DFT results

With PET-MAD-S 1.6 (machine-learned potential), we obtain for In2PAs (R3m) (remark: without LO-TO splitting) a top optical phonon of 298 cm⁻¹. Calculations on SrCaTi2O6 (I-42m) (+1.5% shear strain between [100] and [001]) with B3LYP yield a calculated smallest direct gap of 4.125 eV. With WC, we obtain for Pb₂SnSeTe₂ (#44) a calculated smallest direct gap of 0.227 eV. Calculations on ScGaAlN₃ (#156) with DFT (LDA) yield a hole mass (harmonic mean over directions) of 0.682 m_e. With DFT (LDA), we obtain for Sb₄Se₃SI₄ (#6) (uniaxial ε_[100] = +2%, ε⊥ = 0) (remark: doubtful: it includes the strain energy of another functional's geometry) an energy relative to the unstrained cell of 3.426 meV/atom. Calculations on GeC₅Si₂ (#8) (uniaxial ε_[100] = +2%, ε⊥ = 0) with HSE06@PBE yield a calculated smallest direct gap of 2.541 eV. With PBE+U, we obtain for Cs₂Na₂VO₄ (#12) a volume of 18.8 Å³ per atom. Calculations on ScInO₃ (#8) with MACE-MPA-0 (machine-learned potential) yield an energy of formation of -2.64 eV per atom. With PBE+U, we obtain for Sr₂NiSi₂O₇ (#113) a net moment of 0.17 μB per atom. With DFT-PBE, we obtain for Ba2ZrTiO6 (Pmm2) (+2.25% shear strain between [001] and [100]) (remark: doubtful: the cells may differ in a second way, such as a distortion that only some of them made, so their differences needn't come from the stated change) a mean electron mass of 0.73 electron masses. With SevenNet-l3i5 (machine-learned potential), we obtain for ordered Ta₀.₅Nb₀.₅Ni₃ (#25) ((100) biaxial strain, ε = -1.5%) a volume of 12.2 Å³ per atom. With DFT-PBEsol, we obtain for V₃B₄ (#71) ((010) biaxial strain, ε = -2%) a volume of 8.1 Å³ per atom. As measured, unstrained V3B4 (Immm) has a volume of 8.52 Å³/atom (diffraction).